r²SCAN+SOC run on tetragonal La6Zn4AlSi [I4/mmm, No. 139] finished: D(E) averaged from about 0.4 eV below to about 0.4 eV above EF = 0.794 states/eV per atom
DFT-PBEsol run on orthorhombic AgCu2AsS4 [Pmn21, No. 31] (remark: without LO-TO splitting) finished: highest optical phonon frequency at Γ = 357 cm⁻¹
MACE-MPA-0 (machine-learned potential) run on hexagonal titanium arsenide (TiAs) [P-6m2, No. 187], -3% equibiaxial strain in (0001) finished: volume per atom = 16.7 Å³/atom
SCAN run on tetragonal SrMg5N2Sb2 [I4/mmm, No. 139] finished: hole effective mass (harmonic mean over directions) = 0.144 m0
DFT-HSE06 run on Hf2Pb [I4/mcm] (remark: without LO-TO splitting) finished: highest optical phonon frequency at Γ = 207 cm⁻¹
PET-OMAD-S (machine-learned potential) run on MgPtIn [F-43m] finished: volume per atom = 20.9 Å³/atom
SCAN+rVV10 run on hexagonal Ta3NbV2N6 [P-6, No. 174] finished: D(E) averaged from about 0.4 eV below to about 0.4 eV above EF = 0.223 states/eV per atom
PBEsol on HSE06 bands with spin–orbit coupling run on rhombohedral Sr2SeTe [R3m, No. 160] finished: isotropically averaged electron mobility μe at 300 K = 33.09 cm²/Vs, in-plane (basal) electron mobility at 300 K = 37.01 cm²/Vs, μe along c at 300 K = 25.27 cm²/Vs
DFT-PBEsol run on trigonal Ir2Si3 [P-3m1, No. 164], keeping the Co2Si3 lattice finished: D(E) averaged from about 0.2 eV below to about 0.2 eV above EF = 0.189 states/eV per atom, intraband plasma frequency ωp (isotropic average) = 4.792 eV, basal-plane Drude plasma energy ħω_p = 5.061 eV, c-axis Drude plasma frequency = 4.203 eV, orientation-averaged ρλ product = 16.55 10⁻¹⁶ Ω m², ρλ figure of merit for basal-plane transport = 15.56 10⁻¹⁶ Ω m²
PBEsol+SOC run on tetragonal CdCu2ZnO4 [P-42m, No. 111] (remark: doubtful: the cell and its end members may not have kept one structure) finished: excess enthalpy over a mechanical mixture of P-43m Cd3ZnO4 and P-43m Cu3ZnO4 = 18.71 meV per atom
DFT-r2SCAN run on orthorhombic CuAlSTe [I212121, No. 24] (remark: doubtful) finished: orientationally averaged electronic relative permittivity εr,∞ = 7.404, directionally averaged long-wavelength refractive index = 2.721
PET-OMat-S (machine-learned potential) run on rhombohedral Pb5SSe2Te2 [R3m, No. 160] (remark: without LO-TO splitting) finished: highest optical phonon frequency at Γ = 187 cm⁻¹
DFT-PBEsol run on trigonal Be6S5O [P31m, No. 157], +0.8% equibiaxial strain in (0001) (remark: without LO-TO splitting) finished: highest optical phonon frequency at Γ = 670 cm⁻¹
vdW-DF-cx run on tetragonal RuCuSn [P4/nmm, No. 129] finished: D(E) averaged from about 0.2 eV below to about 0.2 eV above EF = 0.831 states/eV per atom
DFT-r2SCAN run on monoclinic BaSr2Zn3O6 [C2, No. 5], external pressure of 6 GPa (remark: without LO-TO splitting) finished: highest optical phonon frequency at Γ = 697 cm⁻¹
optB88-vdW run on tetragonal LaRu2In2B [P4/mmm, No. 123] finished: volume per atom = 19.1 Å³/atom
WC run on monoclinic Sn2GeSi [Cm, No. 8] (remark: doubtful) finished: average electron speed at the Fermi level = 8.434 10⁵ m/s
DFT-r2SCAN run on tetragonal BaSr2La [P4/mmm, No. 123] finished: lowest ω_opt(Γ) (< 0 if imaginary) = 38.73 cm⁻¹
DFT-r2SCAN run on tetragonal AgCd2AlSe4 [I-4, No. 82], external pressure of 2 GPa finished: a-axis lattice constant = 5.894 Å, c = 11.89 Å, calculated density = 5.435 g/cm³, average nearest-neighbor distance ⟨dNN⟩ = 2.472 Å, average distance from the Ag site to its 4 nearest neighbors = 2.609 Å
DD-r²SCANH run on rhombohedral RbBaSrO6I [R3, No. 146] finished: computed band-gap energy = 5.79 eV
DFT-PBEsol run on hexagonal Ba3Sr [P-6m2, No. 187] (remark: doubtful) finished: average electron speed at the Fermi level = 1.980 10⁵ m/s
r²SCAN+SOC run on triclinic ZnGaAlSeS2Te [P1, No. 1] finished: ΔEf = -0.85 eV atom⁻¹
PET-OMat-S (machine-learned potential) run on trigonal ZrMo2SiC4 [P3m1, No. 156], +0.5% equibiaxial strain in (10-10) finished: energy relative to the unstrained structure = 0.500 meV per atom, mean in-plane stress σ∥ (positive = tensile) = 1.272 GPa
DFT-PBEsol run on zinc-blende BP [F-43m], -2% uniaxial strain along [110] finished: volume per atom = 11.4 Å³/atom; vs experiment: unstrained BP (F-43m): volume = 11.68 Å³/atom (diffraction)